Calculated properties

When rhombohedral W₆Mo [R-3, No. 148] (+4.5% (0001) biaxial strain) is calculated with GFN1-xTB (tight binding), the strain energy E_s is 88.20 meV per atom and the average in-plane stress (σ_xx + σ_yy)/2 (tensile > 0) is 15.82 GPa.
When hexagonal Nb₂MoN₃ [P-6m2, No. 187] is calculated with PBEsol, the V/N is 10.2 Å3/atom.
We ran r2SCAN on cubic BaTiO₃ (remark: doubtful: it includes the strain energy of another functional's geometry) and found that its relative energy E_rel (reference: R3m structure) is 4.88 meV per atom.
In experiments on MgH2 (P42/mnm), the volume is 10.27 Å³/atom (diffraction). When tetragonal MgH₂ is calculated with r2SCAN, the V/N is 10.0 Å3/atom.
We ran HSE06@PBE on orthorhombic GaAl₂PAs₂ [Imm2, No. 44] and found that its calculated energy gap is 2.17 eV.
When unstrained PbVO3 (tetragonal perovskite, P4mm) is measured, a = 3.804, c = 4.677 Å (neutron powder diffraction). We ran r2SCAN on tetragonal PbVO₃ [P4mm, No. 99] (+1.6% (110) biaxial strain) and found that its lattice parameter along the a axis is 3.806 Å, its c is 4.844 Å, its ρ_calc is 7.244 g/cm³, its mean NN distance is 1.941 Å, its d_min(Pb–first shell) is 2.403 Å and its maximum distance from Pb to its first-shell neighbors is 2.403 Å.
When a two-dimensional structure of ordered W₀.₅Mo₀.₅S₂ is calculated with GFN1-xTB (tight binding), the calculated energy gap is 1.65 eV.
We ran rev-vdW-DF2 on orthorhombic Al₂B₂N₃As [Pmm2, No. 25] and found that its ρ_calc is 3.278 g/cm³, its mean NN distance is 1.643 Å, its lattice parameter along the a axis is 2.762 Å, its c is 5.830 Å and its d_avg (As site to first-shell neighbours) is 1.904 Å.
When L12 VPt₃ is calculated with PBEsol (remark: without LO-TO splitting), the highest optical phonon frequency at Γ is 187 cm-1.
We ran SevenNet-l3i5 (machine-learned potential) on tetragonal Pt₂Ru₃ [I4/mmm, No. 139] (+0.8% (001) biaxial strain) and found that its V/N is 14.8 Å3/atom.
In the lab, LaAlO3 (perovskite) shows a band gap of 5.6 eV (d-state bandgap). When trigonal LaAlO₃ [P3m1, No. 156] is calculated with HSE06, the calculated energy gap is 3.87 eV.
When orthorhombic SnWS₄ [Imma, No. 74] is calculated with PBE, the formation enthalpy is -0.43 eV per atom.